First-principles data

With r2SCAN+rVV10, we obtain for 2H-MoTe2 (space group P63/mmc) a volume per atom of 25.8 A^3/atom. Measurements on MoTe2 (P63/mmc) find a volume of 24.96 Å³/atom (diffraction). With DFT (PBEsol), we obtain for Nb2WTiC4 (space group P3m1) a density of states within about 0.2 eV of the Fermi energy of 0.664 states/eV per atom. Calculations on tetragonal AuNi₂Zn intermetallic (space group I4̄m2, No. 119) with DFT (PBEsol) yield an E_form of -0.11 eV atom⁻¹. Calculations on rhombohedral Rh₂Cu₃ intermetallic (space group R3̄m, No. 166) (+1.5% biaxial strain in the (0001) plane) with PET-MAD-S 1.6 (machine-learned potential) yield a strain energy of 5.301 meV atom⁻¹ and an average in-plane normal stress (+ tensile, − compressive) of 4.415 GPa. With DFT (PBEsol), we obtain for rhombohedral TaNa₃SSe₃ (space group R3m, No. 160) an E_form of -0.94 eV atom⁻¹. Calculations on monoclinic ZnMg₄S₂TeSe₂ (space group Cm, No. 8) with MACE-MPA-0 (machine-learned potential) yield a B_0 of 46 GPa. With rVV10, we obtain for orthorhombic zirconium molybdenum selenide ZrMoSe₄ (space group Pmmn, No. 59) (on the lattice of ZrMoS4) a density of states within about 0.4 eV of the Fermi energy of 0.617 states/eV per atom. With HSE06+D3, we obtain for alpha-N (space group Pa3̄, No. 205) (remark: without LO-TO splitting) a highest optical phonon frequency at Γ of 2557 cm⁻¹. When it is measured, the highest zone-centre phonon is 2328 cm⁻¹ (Raman). With r2SCAN meta-GGA, we obtain for cubic ZrRuNiAl intermetallic (space group F4̄3m, No. 216) (remark: without LO-TO splitting) a highest optical phonon frequency at Γ of 286 cm⁻¹. Calculations on triclinic lutetium copper oxide Lu₃CuO₆ (space group P1̄, No. 2) (+2% uniaxial strain along [100]) with DFT-LDA yield a calculated electronic band gap of 0.45 eV. With DFT (PBEsol), we obtain for tetragonal barium platinum germanide BaPtGe₃ (space group I4mm, No. 107) a volume per atom of 21.1 A^3/atom. Experiment gives BaPtGe3 (I4mm) a volume of 21.31 Å³/atom (293 K, diffraction). With DFT (PBEsol), we obtain for tetragonal zinc thallium tin arsenide ZnTl₂SnAs₄ (space group I4̄2m, No. 121) an E_form of 0.01 eV atom⁻¹. With HSE06 hybrid DFT, we obtain for cubic LiRh₂Al intermetallic (space group Fm3̄m, No. 225) (on the lattice of MnRh2Al) a density of states within about 0.2 eV of the Fermi energy of 0.413 states/eV per atom and an average Fermi velocity of 8.499 10⁵ m/s. Calculations on Pb4Cd2Se5Te (space group P-3m1) with DFT-LDA (remark: doubtful: the gap is so narrow that the bands may be inverted) yield a directionally averaged hole effective mass (harmonic mean) of 0.191 mₑ. With PET-MAD-S 1.6 (machine-learned potential), we obtain for rhombohedral CaGeF₆ (space group R3̄, No. 148) an E_form of -3.31 eV atom⁻¹. With r2SCAN meta-GGA, we obtain for trigonal Sc₂LaNC₂ (space group P3̄m1, No. 164) a volume per atom of 14.5 A^3/atom. Calculations on rock-salt InP (space group Fm3̄m, No. 225) (+1% biaxial strain in the (110) plane) with r2SCAN meta-GGA yield a density of states within about 0.2 eV of the Fermi energy of 0.511 states/eV per atom, an average Fermi velocity of 6.962 10⁵ m/s, a strain energy of 2.119 meV atom⁻¹ and an average in-plane normal stress (+ tensile, − compressive) of 1.577 GPa. With MS-PBEl, we obtain for cubic manganese silicide MnSi (space group Pm3̄m, No. 221) a volume per atom of 10.6 A^3/atom. Experimentally, MnSi (P213) has a volume of 11.82 Å³/atom (diffraction). Calculations on monoclinic SnBa₄SiSe₈ (space group Pm, No. 6) with optB86b-vdW (remark: doubtful) yield a directionally averaged hole effective mass (harmonic mean) of 0.433 mₑ. Calculations on hexagonal manganese silicide MnSi₂ (space group P6₄22, No. 181) with DFT (PBEsol) yield a density of states within about 0.2 eV of the Fermi energy of 0.388 states/eV per atom, a spin polarisation in the vicinity of the Fermi level of 76.51 %, a G_Hill of 107.2 GPa, a Young's modulus E in the Hill approximation of 274.3 GPa, an elastic stiffness coefficient c11 of 387.5 GPa and an elastic stiffness coefficient c12 of 87.79 GPa. With r2SCAN+D3(BJ), we obtain for BiSb3Se4Te2 (space group Pm) an E_form of -0.23 eV atom⁻¹. With DFT (PBEsol), we obtain for monoclinic LiRbI₂O₆ (space group Pm, No. 6) a directionally averaged hole effective mass (harmonic mean) of 0.665 mₑ, a G_Hill of 14.03 GPa, a Young's modulus E in the Hill approximation of 32.34 GPa, a Voigt-Reuss-Hill Poisson ratio ν_VRH of 0.153 and a longitudinal acoustic velocity (polycrystalline average) of 2.936 km/s. Calculations on monoclinic Pb₂Ge₃Si₃ (space group Pm, No. 6) with r2SCAN meta-GGA yield a density of states within about 0.4 eV of the Fermi energy of 0.091 states/eV per atom and a maximum zone-centre vibrational frequency of the computational cell of 389.5 cm⁻¹. With HSE06 hybrid DFT, we obtain for tetragonal magnesium silver tin sulfide MgAg₂SnS₄ (space group P4̄2m, No. 111) (-2% biaxial strain in the (001) plane) a calculated smallest valence-to-conduction band gap at the same k-point of 1.694 eV, a strain energy of 3.323 meV atom⁻¹ and an average in-plane normal stress (+ tensile, − compressive) of -1.123 GPa.